Simulation summary

crystal, space group, case, method, result, experiment
Ga2ScN3, P3m1, -, GGA-PBEsol, density 5.087 g/cm^3; mean nearest-neighbor separation 1.969 Å; lattice parameter a 3.259 Å; length of lattice vector c 8.037 Å; mean Sc-site bond distance (CN = 4) 2.054 Å, -
cubic WS2, "Pa-3, cubic", -, rev-vdW-DF2, density 8.031 g/cm^3; mean nearest-neighbor separation 2.421 Å; lattice parameter a 5.897 Å; shortest distance between tungsten and a neighbouring atom 2.421 Å, WS2 (phase not stated): density 7.5 g/cm³ (hexagonal)
B2 TaRu, "Pm-3m, cubic", -, GGA-PBEsol, density 15.11 g/cm^3; mean nearest-neighbor separation 2.720 Å; lattice parameter a 3.141 Å; mean Ta-site bond distance (CN = 8) 2.720 Å, "a = 3.187 Å (diffraction); TaRu (L1_0, P4/mmm): density 14.83 g/cm³"
B2 SnTe, -, -, r²SCAN, density 6.964 g/cm^3; mean nearest-neighbor separation 3.366 Å; lattice parameter a 3.887 Å; shortest distance between tin and a neighbouring atom 3.366 Å, SnTe (Fm-3m): density 6.45 g/cm³ (298 K)
orthorhombic ordered Si0.75Ge0.25O2, "Pmm2, orthorhombic", -, GGA-PBE, density 4.660 g/cm^3; mean nearest-neighbor separation 1.788 Å; lattice parameter a 6.079 Å; b 6.082 Å; length of lattice vector c 5.492 Å; mean Ge-site bond distance (CN = 6) 1.878 Å, -
linnaeite (Co3S4), -, +1.5% biaxial strain in the (001) plane, GGA-PBE, density 4.956 g/cm^3; mean nearest-neighbor separation 2.180 Å; minimum distance from S to its nearest neighbors 2.148 Å; longest S–X distance (X = first-shell neighbor) 2.275 Å; strain along the (001) plane normal -1.571 %, "unstrained Co3S4 (spinel, Fd-3m): density 4.869 g/cm³ (from unit cell)"
CsNS, Amm2, -, r²SCAN, density 3.801 g/cm^3; mean nearest-neighbor separation 2.085 Å; lattice parameter a 3.709 Å; b 5.887 Å; length of lattice vector c 7.162 Å; mean first-shell distance at the S site 1.552 Å, -
hexagonal VGaP, "P-62m, hexagonal", -, GGA-PBEsol, density 6.211 g/cm^3; mean nearest-neighbor separation 2.449 Å; lattice parameter a 6.487 Å; length of lattice vector c 3.337 Å; mean V-site bond distance (CN = 10) 2.636 Å, -
SrCa2MgGe2, Pmn21, -, GGA-PBE, density 3.190 g/cm^3; mean nearest-neighbor separation 2.902 Å; lattice parameter a 4.770 Å; b 7.781 Å; length of lattice vector c 9.461 Å; mean first-shell distance at the Ge site 3.139 Å, -
Ge3S2Se, P-3m1, -, r²SCAN, density 4.883 g/cm^3; mean nearest-neighbor separation 2.723 Å; lattice parameter a 3.869 Å; length of lattice vector c 9.471 Å; mean Ge-site bond distance (CN = 6) 2.736 Å, -
tetragonal NaCuO, "I4/mmm, tetragonal", -, r²SCAN, density 3.817 g/cm^3; mean nearest-neighbor separation 2.001 Å; lattice parameter a 8.760 Å; length of lattice vector c 4.651 Å; mean Na-site bond distance (CN = 4) 2.342 Å, "a = 8.87, c = 4.67 Å (diffraction)"
orthorhombic TiNbO4, "Cmmm, orthorhombic", -, GGA-PBE, density 4.993 g/cm^3; mean nearest-neighbor separation 2.006 Å; lattice parameter a 6.682 Å; b 6.819 Å; length of lattice vector c 2.989 Å; mean Ti-site bond distance (CN = 6) 1.999 Å, -